Computed values

With MACE-MPA-0 (machine-learned potential), we obtain for rhombohedral LiAgTa2O6 (R32) (m/n superlattice, m = 1, n = 1) a polycrystalline shear modulus in the Voigt-Reuss-Hill approximation of 80.60 GPa, a modulus of elasticity (Hill average) of 206.7 GPa, an ω_max(Γ) of the simulation cell of 891.5 cm^-1, a Poisson's ratio from the Hill-averaged bulk and shear moduli of 0.282, an aggregate compressional wave velocity VP of 5.738 km/s and a vt (polycrystal) of 3.163 km/s. With revPBE+D3(BJ), we obtain for a sheet of SnSeTe (two layers, parallel, Te over Se) a mean density of states in a window of roughly ±0.2 eV centred on EF of 0.390 states/eV per atom and an interlayer binding energy of the bilayer of 0.351 J/m2. Calculations on a freestanding sheet of Ge2Sb2S5 with rev-vdW-DF2 yield an electron affinity χ of 5.07 eV. With PET-OMat-S (machine-learned potential), we obtain for trigonal TaZrNbN3 (P3m1) a C44 of 160.2 GPa, an ω_max(Γ) of the simulation cell of 510.5 cm^-1, a Poisson's ratio from the Hill-averaged bulk and shear moduli of 0.361, an aggregate compressional wave velocity VP of 6.311 km/s, a vt (polycrystal) of 2.944 km/s and a θD^el of 439.8 K. With LDA, we obtain for Co2AuZn (C2/m) a volume per atom of 12.4 Å3/atom. Calculations on a freestanding sheet of CdCl2 (parallel-stacked bilayer, Cl on top of Cd) with HSE06 yield an electron affinity χ of 3.77 eV. Calculations on monoclinic ZrSnS3Te (P2) (m/n superlattice, m = 2, n = 2) with PBEsol yield an enthalpy of formation of -0.61 eV atom⁻¹. Calculations on hexagonal InGaO3 (P63/mmc) with PBEsol yield a volume per atom of 11.6 Å3/atom. In the lab, InGaO3 (P63/mmc) shows a volume of 11.42 Å³/atom (diffraction). With PBEsol, we obtain for Ga3AlN2Sb2 (Cm) a density of 5.728 g/cm3, an average nearest-neighbor distance of 2.112 Å, a lattice parameter along the a axis of 14.71 Å, a b-axis lattice constant of 3.110 Å, a c lattice constant of 7.039 Å and an angle between the a and c axes of the conventional cell of 114.0 °. With rev-vdW-DF2, we obtain for a freestanding sheet of SnSe2 (2L, parallel orientation, Se eclipsing Se) an ionization potential of 6.10 eV. Calculations on monoclinic ordered Hf0.25Zr0.25Ti0.5N (Cm) (m/n superlattice, m = 1, n = 1) with PBEsol yield a mean density of states in a window of roughly ±0.4 eV centred on EF of 0.394 states/eV per atom. Calculations on rhombohedral PdBrCl (R3m) (m/n superlattice, m = 1, n = 1) with vdW-DF-cx yield an enthalpy of formation of -0.48 eV atom⁻¹. With PBE+D3(BJ), we obtain for trigonal VGeSe4 (P-3m1) (m/n superlattice, m = 2, n = 2) a volume per atom of 20.6 Å3/atom. Calculations on monoclinic Ta2HfNbV2C4 (Pc) (m/n superlattice, m = 2, n = 2) with PBE yield a mean density of states in a window of roughly ±0.4 eV centred on EF of 0.337 states/eV per atom. With PBEsol+D3, we obtain for a freestanding sheet of BiSbSe3 (two stacked monolayers, same orientation, selenium above deeper-lying selenium) an interlayer binding energy of the bilayer of 0.483 J/m2. With PBEsol, we obtain for trigonal ordered Al0.5Ga0.5As (P3m1) (m/n superlattice, m = 3, n = 3) a volume per atom of 23.0 Å3/atom. Calculations on a sheet of WSeTe (two layers, turned 180°, Te over a hollow) with rSCAN (remark: doubtful) yield an ionization potential of 5.49 eV. With SevenNet-0 (machine-learned potential), we obtain for trigonal ordered CoCuAl0.5In0.5 (P3m1) (m/n superlattice, m = 2, n = 2) a volume per atom of 13.9 Å3/atom. With HSEsol, we obtain for wurtzite InN (P63mc) a calculated E_gap of 0.67 eV. Measurements on InN (P63mc) find a band gap of 0.67 eV (direct). With PBEsol, we obtain for CoPdPtNi2 (Pc) (2 + 2 superlattice) an average distance from Pt to its 12 nearest neighbors of 2.619 Å and an average distance from Pd to its 12 nearest neighbors of 2.621 Å. With LDA, we obtain for tetragonal ordered CaTe0.5Se0.5 (P4/mmm) (m/n superlattice, m = 1, n = 1) a hole conductivity effective mass (directional harmonic mean) of 0.315 mₑ. With PBEsol, we obtain for a freestanding sheet of SnO2 (2L, parallel orientation, O eclipsing O) an ionization potential of 8.31 eV. Calculations on 1T-NiTe2 (P-3m1) with r2SCAN yield a mean density of states in a window of roughly ±0.4 eV centred on EF of 0.494 states/eV per atom. Calculations on orthorhombic ordered Ba0.5Sr0.5Cl2 (Pmmn) (m/n superlattice, m = 2, n = 2) with LDA (remark: doubtful: it includes the strain energy of another functional's geometry) yield an enthalpy of formation of -2.73 eV atom⁻¹.